Computed values

GFN1-xTB (tight binding) gives zinc-blende SiGe (space group F-43m) a longitudinal speed of sound in a polycrystal of 5.962 km/s, a transverse speed of sound in a polycrystal of 3.288 km/s and an elastic Debye temperature of 382.9 K.

WC gives monoclinic PdNiSi2 (palladium nickel silicide) (space group P2_1/m, no. 11) a density of states within about 0.2 eV of the Fermi level of 0.326 states/eV per atom.

optB88-vdW predicts that trigonal ReMoS3Se (space group P3m1, no. 156) ((0001) biaxial strain, ε = -3%) has a density of states within about 0.2 eV of the Fermi level of 0.253 states/eV per atom.

PBE gives MgAl2ZrO6 (space group R32) an energy of formation of -2.9 eV per atom.

PET-OMat-S (machine-learned potential) predicts that monoclinic intermetallic AlAg (space group C2/m, no. 12) has an energy of formation of 0.0 eV per atom.

r2SCAN predicts that tetragonal intermetallic NaPb (space group P4/mmm, no. 123) has a density of states within about 0.2 eV of the Fermi level of 0.440 states/eV per atom, a mean Fermi velocity of 10.66 10⁵ m/s, a shear modulus (Hill average) of 15.44 GPa, a Young's modulus (Hill average) of 39.21 GPa, an elastic constant C11 of 56.94 GPa and an elastic constant C12 of 17.70 GPa.

PET-MAD-S 1.6 (machine-learned potential) predicts that orthorhombic Na2KS3 (sodium potassium sulfide) (space group Amm2, no. 38) has a volume of 25 Å³ per atom.

PET-MAD-S 1.6 (machine-learned potential) gives MoReS2Te2 (space group Imm2) (+2% biaxial strain in the (010) plane) a volume of 22 Å³ per atom.

PBE gives Ga8PAs7 (space group Cm) a lattice constant a of 13.40 Å, a lattice constant b of 4.044 Å, a lattice constant c of 14.00 Å, a density of 4.948 g/cm³, a mean distance to the nearest neighbour of 2.462 Å and a β of the conventional cell of 100.0 °.

MACE-MPA-0 (machine-learned potential) gives defect chalcopyrite Ga2CdTe4 (space group I-4, no. 82) an energy of formation of -0.4 eV per atom.

PBE gives YFe5 (space group P6/mmm) (-3% biaxial strain in the (0001) plane) a net moment of 1.4 μB per atom.

PBE gives SiGe3O8 (space group P3m1) a mean electron mass of 0.38 electron masses.

When unstrained Ga2O3 (corundum, R-3c) is measured, the smallest direct gap is 5.32 eV. HSE06@PBE predicts that α-Ga2O3 (+2.4% uniaxial strain parallel to [0001]) has a computed smallest direct gap of 3.940 eV.

PBE+D3(BJ) predicts that monoclinic W2MoReSe8 (tungsten molybdenum rhenium selenide) (space group Pm, no. 6) (+1.2% uniaxial strain parallel to [100]) has a volume of 20 Å³ per atom.

optB88-vdW predicts that CdSbTe3 (space group C2/m) (remark: doubtful) has a density of states within about 0.2 eV of the Fermi level of 0.285 states/eV per atom.

PBE predicts that m-HfO2 ((001) biaxial strain, ε = -1%) has an energy relative to the unstrained cell of 3.106 meV/atom and a mean in-plane stress, positive in tension of -4.057 GPa.

PBEsol gives orthorhombic intermetallic AgCuCd (space group Imma, no. 74) (+1.5% uniaxial strain parallel to [001]) a lattice constant a of 4.936 Å, a lattice constant b of 5.480 Å, a lattice constant c of 7.300 Å, a density of 9.545 g/cm³, a mean distance to the nearest neighbour of 2.673 Å and a shortest distance from Ag to its first shell of neighbours of 2.594 Å.

As measured, unstrained PtFe (CuAuI type, P4/mmm) has an ordered moment of 2.8 μB (for Fe, 300 K, atomically ordered). PBE gives cubic intermetallic PtFe (space group Pm-3m, no. 221) (cell parameters taken from NiFe) a density of states within about 0.2 eV of the Fermi level of 1.297 states/eV per atom, a mean Fermi velocity of 3.695 10⁵ m/s, a spin polarisation near the Fermi level of -47.96 % and a largest spin moment on one atom of 2.531 μB.

GLLB-SC predicts that tetragonal H2O (space group P4_2nm, no. 102) (+3.6% uniaxial strain parallel to [001]) (remark: doubtful) has a hole mass (harmonic mean over directions) of 2.623 m_e.

Experiment gives CuTaS3 (Pnma) an optical gap of 1.0 eV (roughly, at an unstated temperature, by diffuse reflectance, on a powder). HSE06 predicts that orthorhombic CuTaS3 (copper tantalum sulfide) (space group Pnma, no. 62) ((001) biaxial strain, ε = +0.5%) has a computed band gap of 1.1 eV.

WC gives CoNbO4 (space group Cmmm) (at 5 GPa) a computed band gap of 0.0 eV.

PBE gives Y2TaNbO8 (space group C2) a hole mass (harmonic mean over directions) of 1.870 m_e.

PET-MAD-S 1.6 (machine-learned potential) gives Mg2HgSeTe2 (space group I-4m2) a lowest optical phonon at the zone centre (negative if imaginary) of 29.76 cm⁻¹.

r2SCAN+rVV10 predicts that hexagonal VSnS2Se2 (space group P-6m2, no. 187) has a density of states within about 0.2 eV of the Fermi level of 0.581 states/eV per atom.